First-principles data

crystal  space group  case  experiment  method  remark  result
Cd- and O-doped GaSe (N_Cd = 10^17.25 cm⁻³, N_O = 10^16 cm⁻³, T_growth = 575 °C, anion share = 1)  -  -  -  Ours   (r²SCAN)  an upper limit  log10 of the compensating charge density in cm⁻³ 12
La3CuO5  Pm  -  -  r2SCAN  -  density 5.92 g/cm3; energy above the lowest-energy combination of other phases 41 meV per atom; E_coh 6.45 eV/atom
PtRh2Te2  Cmcm  -  -  r2SCAN  -  ΔH_f -0.2 eV/atom
K3Ag3As2  R-3m  -  -  r²SCAN+rVV10  -  density 4.56 g/cm3; energy above the lowest-energy combination of other phases -31 meV per atom; E_coh 2.72 eV/atom
SiC: 4H-SiC with 2 C and 3 O added, in charge state −1, structure c03971  -  -  -  Ours   (PBEsol)  -  energy relative to the starting structure 0.50 eV
HgSb2O6  P-31m  -  -  HSE06  -  calculated min. direct gap 2.91 eV
OV⁰ in 3C-SiC at (−0.3, −0.3, 0)% strain  -  -  -  r²SCAN with broken-symmetry determinants  -  E_singlet − E_triplet 0.20 eV
KCoS2  P63/mmc  (10-12) surface, no spin  -  r²SCAN+rVV10  -  valence band maximum below the vacuum level 4.0 eV
ZrTe (zirconium monotelluride)  P-6m2  (11-22) surface  -  r²SCAN+rVV10  -  work function φ 3.5 eV
CuBr, doped with 10^20.5 cm⁻³ Li, grown at 100 °C with anion share 1  -  -  -  HSE (33% exact exchange) with PBEsol spin-orbit shift  -  acceptor energy level 0.238 eV
PrCoSn3  I4mm  -  -  r2SCAN  4f moments left out  magnetic moment per atom 0.0 μB/atom
Ni2CuSb  Fm-3m  (331) surface, no spin  -  r2SCAN  -  E_surf 1.2 J/m²
Pt7Rh2Te8  R-3m  -  -  r²SCAN+rVV10  -  magnetic moment per atom 0.0 μB/atom
BaBe2S3  Cmcm  -  -  r²SCAN+rVV10  -  density 3.53 g/cm3; E_coh 4.83 eV/atom
HoNiBi2  P4/nmm  (0 0 1) surface  -  RPBE  -  RPBE-calculated carbon adsorption energy ΔE_C* 3.52 eV; RPBE adsorption energy of CH3 0.85 eV
ordered Sn0.5Ge0.5O2  P21/c  -  -  r²SCAN+rVV10  -  mean atomic volume 11 Å³/atom
Ti7N8  Fm-3m  compare: mixture  -  RPBE  -  RPBE equilibrium volume 10.18 Å³/atom; energy of formation E_f at the RPBE level -1.405 eV/atom
PbO2 (plumbic oxide)  P-3m1  -  PbO2 (P42/mnm): volume 13.88 Å³/atom (diffraction)  r2SCAN  -  mean atomic volume 15 Å³/atom
Ca3O2(OH)2  R-3m  -  -  r2SCAN  -  magnetic moment per atom 0.0 μB/atom
TbNi2B6  Immm  -  -  PBEsol  -  ΔH_f -0.4 eV/atom
CuAlTe2 (copper aluminium ditelluride)  P-4m2  -  -  r²SCAN+rVV10  -  ΔH_f -0.4 eV/atom
PbSbF9  R-3  -  -  optB86b-vdW  -  mean atomic volume 14 Å³/atom
KSr5TaO8  I4mm  -  -  r2SCAN  -  magnetic moment per atom 0.0 μB/atom
NV⁻ in diamond at (+1, +1, +1)% strain, 2.5% ¹³C  -  -  -  r²SCAN with broken-symmetry determinants  -  E_singlet − E_triplet 0.28 eV
ScNi3Ru3P4  P-6  -  -  r2SCAN  -  energy above the lowest-energy combination of other phases 3 meV per atom; DOS(E_F) 0.50 per eV per atom
C15 SrPd2  -  -  -  r2SCAN  -  shear modulus μ 35 GPa; elastic modulus 93 GPa
CeAl4C4  I4/m  -  -  r2SCAN  -  mean atomic volume 12 Å³/atom
Be2SiO4 (beryllium orthosilicate)  I-4  -  -  DD-r²SCANH  -  difference between the lowest direct and fundamental band gaps (E_dir − E_g) in DD-r2SCANH 0.21 eV
InTeBr  P21/c  -  volume 34.31 Å³/atom (diffraction)  r²SCAN+rVV10  -  mean atomic volume 35 Å³/atom
Fe2CoNi  P4/mmm  -  -  r2SCAN  -  magnetic moment per atom 2.2 μB/atom
Be-doped BAs (10^19.25 cm⁻³) grown at 850 °C with an anion share of 1  -  -  -  HSE06 (33% exact exchange in cubic BN) defect energies in mass action  -  log10 of the free hole concentration p in cm⁻³ 19.25; supersaturation Δμ 0.190 eV
Cu3GeS3Br  Pm  -  -  r2SCAN  -  density 4.70 g/cm3; energy above the lowest-energy combination of other phases 37 meV per atom; DOS(E_F) 0.06 per eV per atom